* SbSBr (R-3m): rev-vdW-DF2 volume 28 Å³/atom [measured: SbSBr (Pnma): volume = 26.75 Å³/atom (diffraction)]
* MnGeN2 (I-42d): r2SCAN total magnetic moment per atom 0.0 Bohr magnetons per atom
* YbLi4As2 (R-3m): PBEsol, from the elastic constants polycrystalline P-wave velocity VP 4.36 km/s, polycrystalline transverse sound velocity 2.78 km/s, Debye temperature θD calculated from elastic constants 351 K
* Li3BeF5 (P21): r2SCAN ΔHf -3.2 eV/atom